Mo-Mn-Ir-Ni compound MoMnIrNi (space group Pmmm, orthorhombic) / MACE-MPA-0 (machine-learned potential) / energy of formation: -0.16 eV per atom
Sr-Mg compound SrMg₄ (space group Fmmm, orthorhombic) / PET-MAD-S 1.6 (machine-learned potential) / volume: 29.8 Å³ per atom [observed: SrMg4 (P63/mmc): volume = 30.15 Å³/atom (diffraction)]
lanthanum hafnium zirconium oxide La₂HfZrO₇ (space group Cm, monoclinic), at 15 GPa / PBEsol / volume: 12.3 Å³ per atom
Sr₂Ru₄Si₃Ge (space group Amm2, orthorhombic) / r2SCAN-L / density of states within about 0.2 eV of the Fermi level: 0.404 states/eV per atom
Si₅C₃ (space group R3m, rhombohedral) / PBEsol (remark: without LO-TO splitting) / top optical phonon: 857 cm⁻¹
rubidium tin cadmium telluride Rb₂SnCd₂Te₄ (space group C2/m, monoclinic) / r2SCAN / volume: 36.9 Å³ per atom
lithium iron fluoride LiFeF₄ (space group Cmmm, orthorhombic) / HSE06 / largest spin moment on one atom: 4.224 μB
In₄Ga₂AlAsSb₆ (space group Cm, monoclinic) / HISS / mean electron mass: 0.06 electron masses
barium lanthanum niobium oxide Ba₂LaNbO₆ (space group C2/m, monoclinic) / PBEsol / lowest optical phonon at the zone centre (negative if imaginary): 64.30 cm⁻¹ / mean electronic relative permittivity: 4.938 / long-wavelength refractive index (mean over directions): 2.222
Cu3PS4 (space group I-42m) / PET-OMAD-S (machine-learned potential) / bulk modulus: 93 GPa
TiWCrC3 (space group P3m1) / r2SCAN / density of states within about 0.2 eV of the Fermi level: 0.275 states/eV per atom / spin polarisation near the Fermi level: 15.72 % / largest spin moment on one atom: 2.201 μB
Cs₂Rb₂Br₃I (space group Cmmm, orthorhombic) / WC (remark: doubtful: it includes the strain energy of another functional's geometry) / energy of mixing from Rb4Br3I and Cs4Br3I in the Cmmm structure: 5.020 meV/atom